First-principles data

Crystal	Space group	Functional	Cell volume per atom [Å^3/atom]	expt.
barium diselenide (BaSe2)	C2/c, monoclinic	DFT-LDA	30.6	volume 33.10 Å³/atom (diffraction)
hexagonal zinc telluride	P63mc, hexagonal	Stillinger-Weber (force field)	28.4	volume 27.59 Å³/atom (diffraction)
wurtzite aluminum phosphide	-	GFN1-xTB (tight binding)	21.5	-
tetragonal strontium titanate	-	MACE-MPA-0+D3(BJ) (machine-learned potential)	12.0	volume 11.84 Å³/atom (diffraction)
AlGaB3N2P3	Cm, monoclinic	DFT-LDA	11.8	-
ordered Sn0.25Si0.25Ge0.5O2	C2, monoclinic	GGA-PBEsol	15.3	-
Mg3Zn2CdS3Se3	Cm, monoclinic	GGA-PBEsol	23.8	-
Cr3Si-type Nb3Sb	-	r²SCAN	18.4	volume 18.24 Å³/atom (diffraction)
GeC4Si3	P3m1	GGA-PBE	11.2	-
Ta2VSi6	C222, orthorhombic	PET-MAD-S 1.6 (machine-learned potential)	13.7	-
indium monoselenide (InSe)	Pnnm, orthorhombic	GGA-PBE	28.8	-
AuCuSn2	Imm2, orthorhombic	GGA-PBE	22.0	-
Na2AgIn3S6	C2/m, monoclinic	PET-OMAD-S+D3(BJ) (machine-learned potential)	19.3	-
PdTe2	Pa-3	PET-OMat-S (machine-learned potential)	24.9	PdTe2 (P-3m1): volume 23.90 Å³/atom (113 K, diffraction)
rock-salt titanium carbide	-	GGA-PBEsol	9.9	volume 10.13 Å³/atom (diffraction)
ordered MgZnSi0.5Ge0.5S4	C2/m, monoclinic	DFT-LDA	18.6	-
orthorhombic indium monosulfide	-	MACE-MPA-0+D3(BJ) (machine-learned potential)	23.4	volume 23.29 Å³/atom (diffraction)
PdSn4	Ccce, orthorhombic	GGA-PBE	25.5	volume 23.55 Å³/atom (diffraction)
PtAuBiSn	P3m1, trigonal	GGA-PBE	23.9	-
ordered Al1.5In0.5O3	Pc, monoclinic	GGA-PBEsol	9.2	-
ZrBr3Cl	P1	PBE+D3(BJ)	31.1	-
TiVC2	R-3m, rhombohedral	MACE-MPA-0 (machine-learned potential)	9.5	-
MoSi3C4	P3m1	GGA-PBEsol	10.9	-
Ge2N2O	Cmc21	GGA-PBEsol	14.0	volume 13.68 Å³/atom (diffraction)